Pd15Ir4Ti13N6 [#221] / PBEsol / volume 13.0 Å³ per atom
VZr2CrN4 [#74] / r2SCAN / shear modulus 160 GPa / Young's modulus 392 GPa
SnNb2Ti4B10S2 [#187] / r2SCAN / density 5.07 g/cm³ / energy above competing phases 57 meV/atom / cohesive energy 6.39 eV/atom / states at Fermi level 0.16 per eV per atom
CuAgSrSiTe4 [#82], (101) facet / r2SCAN (remark: perhaps lowered by a distortion) / surface energy 0.30 J/m²
Fe9O14 [#14] / r2SCAN+U / volume 10.1 Å³ per atom
YScSe3 [Fddd] / r2SCAN+rVV10 / energy of formation -2.06 eV per atom
ZnCdCu15B15S32 [#1] / B3LYP / energy of formation -0.43 eV per atom
TaNdO4 [#15] / G₀W₀@r2SCAN (remark: 4f levels left out) / excess of the least direct gap over the band gap by G0W0 from r2SCAN 0.17 eV
VNd7O4Se8 [#55], (100) facet / r2SCAN / surface energy 0.73 J/m²
hexagonal SrNiO3 [P63/mmc] / HSE06 / computed band gap 3.04 eV
InCo2Sc [#51], H interstitial (H_i) / r2SCAN / binding energy of one added H atom -0.01 eV / volume that one added H atom takes up 2.3 Å³ / change of the cell's net moment with one H atom added 0.51 μB / net moment lost on adding one H atom -0.51 μB
YPtPb [F-43m] / PBEsol / density 11.06 g/cm³ / states at Fermi level 1.04 per eV per atom
Li2Ca2SiTe [Pmc21] / r2SCAN / shear modulus 26 GPa / Young's modulus 61 GPa
TlAsO4 [#63] / r2SCAN+rVV10 / net moment 0.00 μB per atom
Pd2PTe3 [P-3m1] / r2SCAN / energy of formation -0.19 eV per atom
two-layer pseudowollastonite (CaSiO3), ion: H, by: interstitial, directions: 1 / a learned potential (on structures that it relaxed and DFT didn't) / migration barrier for interstitial H along the easiest path, by a learned potential 0.27 eV
Rh2NiTi [#194], (0001) facet / r2SCAN / surface energy 2.22 J/m²
Ti15AlO32 [#65] / r2SCAN+U / volume 10.4 Å³ per atom
ThB2C2 [P4/mbm], (111) surface / r2SCAN / surface energy 1.48 J/m²
AlTl2F5 [#123] / r2SCAN / energy of formation -2.92 eV per atom
GaIrMn [#194], (11-20) facet / r2SCAN / work function 4.73 eV
Sr4Mg20Ge15 [P4/m] / r2SCAN / density 3.55 g/cm³ / cohesive energy 2.95 eV/atom / states at Fermi level 0.241 per eV per atom
cubic V2HfO7 [#205] / HSE06 / volume 17.4 Å³ per atom [observed: volume = 16.77 Å³/atom (diffraction)]
Be3Po2Te [Cmc21] / HSE06 / net moment 0.00 μB per atom